Computed values

1. Ca4Ta2O9 (P-3c1): DFT (r2SCAN) high-frequency dielectric constant 3.63, ionic dielectric constant 8.91, refractive index n 1.91, n_max − n_min 0.032, optical reflectivity at photon energies below E_g 0.097, electronic polarisability 22.5 Å³ per formula unit
2. SbS2 (C2/m): r2SCAN and r2SCAN+rVV10 high-frequency dielectric constant 11.9, ionic dielectric constant 115, refractive index n 3.46, n_max − n_min 0.836, optical reflectivity at photon energies below E_g 0.304, electronic polarisability 13.1 Å³ per formula unit
3. verneite (Na2Ca3Al2F14): hybrid DFT (HSE06) high-frequency dielectric constant 1.93, refractive index n 1.39, n_max − n_min 0.000, optical reflectivity at photon energies below E_g 0.027, electronic polarisability 15.0 Å³ per formula unit
4. Sr2La2Cr3MoO12 (C2/m): hybrid DFT (HSE06) high-frequency dielectric constant 5.06, refractive index n 2.25, n_max − n_min 0.057, optical reflectivity at photon energies below E_g 0.148, electronic polarisability 32.7 Å³ per formula unit
5. CaGa2O4 (Ama2): hybrid DFT (HSE06) high-frequency dielectric constant 3.04, refractive index n 1.74, n_max − n_min 0.042, optical reflectivity at photon energies below E_g 0.073, electronic polarisability 9.24 Å³ per formula unit; vs experiment: CaGa2O4 (phase not stated): refractive index 1.751 (at 589 nm, least principal value)
6. Cu2ScGaO4 (P-3m1): hybrid DFT (HSE06) high-frequency dielectric constant 4.72, refractive index n 2.17, n_max − n_min 0.202, optical reflectivity at photon energies below E_g 0.137, electronic polarisability 12.5 Å³ per formula unit
7. BaGe2S5 (Fd-3m): hybrid DFT (HSE06) high-frequency dielectric constant 4.56, refractive index n 2.14, n_max − n_min 0.000, optical reflectivity at photon energies below E_g 0.131, electronic polarisability 27.0 Å³ per formula unit
8. Cs2TiGe3O9 (P63/m): DFT (r2SCAN) high-frequency dielectric constant 3.48, ionic dielectric constant 8.33, refractive index n 1.87, n_max − n_min 0.100, optical reflectivity at photon energies below E_g 0.091, electronic polarisability 25.4 Å³ per formula unit
9. WSe2 (P-6m2): r2SCAN and r2SCAN+rVV10 high-frequency dielectric constant 11.6, ionic dielectric constant 0.12, refractive index n 3.40, n_max − n_min 1.312, optical reflectivity at photon energies below E_g 0.298, electronic polarisability 11.6 Å³ per formula unit; vs experiment: WSe2 (P63/mmc): refractive index 4.5 (at 589 nm, only one index listed); WSe2 (layered, uniaxial, P63/mmc): size of the birefringence 1.34 (at 1550 nm, optically negative, spectroscopic ellipsometry)
10. MnHfSb2O8 (Cmmm): hybrid DFT (HSE06) high-frequency dielectric constant 4.06, refractive index n 2.01, n_max − n_min 0.148, optical reflectivity at photon energies below E_g 0.113, electronic polarisability 17.4 Å³ per formula unit
11. Y4Al4O11 (P1): hybrid DFT (HSE06) high-frequency dielectric constant 4.45, refractive index n 2.11, n_max − n_min 0.104, optical reflectivity at photon energies below E_g 0.127, electronic polarisability 25.9 Å³ per formula unit
12. TbBi2O4Cl (P4/mmm): hybrid DFT (HSE06) high-frequency dielectric constant 4.86, refractive index n 2.21, n_max − n_min 0.146, optical reflectivity at photon energies below E_g 0.141, electronic polarisability 18.1 Å³ per formula unit
13. La2ZnO4 (Pnma): hybrid DFT (HSE06) high-frequency dielectric constant 3.57, refractive index n 1.89, n_max − n_min 0.029, optical reflectivity at photon energies below E_g 0.095, electronic polarisability 13.3 Å³ per formula unit
14. B-type Gd2Si2O7: hybrid DFT (HSE06) high-frequency dielectric constant 3.25, refractive index n 1.80, n_max − n_min 0.036, optical reflectivity at photon energies below E_g 0.082, electronic polarisability 13.9 Å³ per formula unit
15. C10H8MnN6O4S2 (P-1): r2SCAN+rVV10 and HSE06 high-frequency dielectric constant 3.53, ionic dielectric constant 1.63, refractive index n 1.88, n_max − n_min 0.407, optical reflectivity at photon energies below E_g 0.093, electronic polarisability 37.9 Å³ per formula unit
16. CdP4 (P21/c): DFT (r2SCAN) high-frequency dielectric constant 11.3, ionic dielectric constant 10.8, refractive index n 3.36, n_max − n_min 0.292, optical reflectivity at photon energies below E_g 0.293, electronic polarisability 19.1 Å³ per formula unit
17. Cu4ZrTe4 (I-42m): r2SCAN and r2SCAN+rVV10 high-frequency dielectric constant 10.4, ionic dielectric constant 0.59, refractive index n 3.22, n_max − n_min 0.047, optical reflectivity at photon energies below E_g 0.276, electronic polarisability 39.7 Å³ per formula unit
18. LuAl3C3 (P63/mmc): hybrid DFT (HSE06) high-frequency dielectric constant 9.02, refractive index n 3.00, n_max − n_min 0.150, optical reflectivity at photon energies below E_g 0.251, electronic polarisability 14.7 Å³ per formula unit
19. double perovskite Ca2AlNbO6: DFT (r2SCAN) high-frequency dielectric constant 4.24, ionic dielectric constant 19.3, refractive index n 2.06, n_max − n_min 0.016, optical reflectivity at photon energies below E_g 0.120, electronic polarisability 13.7 Å³ per formula unit
20. CrSb(PO4)2 (P21/m): hybrid DFT (HSE06) high-frequency dielectric constant 3.43, refractive index n 1.85, n_max − n_min 0.115, optical reflectivity at photon energies below E_g 0.089, electronic polarisability 16.2 Å³ per formula unit
21. HoPS (Pnma): DFT (r2SCAN) high-frequency dielectric constant 11.2, ionic dielectric constant 7.25, refractive index n 3.35, n_max − n_min 0.518, optical reflectivity at photon energies below E_g 0.291, electronic polarisability 10.8 Å³ per formula unit
22. Y2SiO4Se (Pbcm): DFT (r2SCAN) high-frequency dielectric constant 4.77, ionic dielectric constant 14.2, refractive index n 2.18, n_max − n_min 0.025, optical reflectivity at photon energies below E_g 0.138, electronic polarisability 15.0 Å³ per formula unit
23. matlockite-type BaHBr: hybrid DFT (HSE06) high-frequency dielectric constant 3.68, refractive index n 1.92, n_max − n_min 0.008, optical reflectivity at photon energies below E_g 0.099, electronic polarisability 8.42 Å³ per formula unit
24. BaIrF6 (R-3): r2SCAN and HSE06 high-frequency dielectric constant 2.60, ionic dielectric constant 4.93, refractive index n 1.61, n_max − n_min 0.062, optical reflectivity at photon energies below E_g 0.055, electronic polarisability 9.49 Å³ per formula unit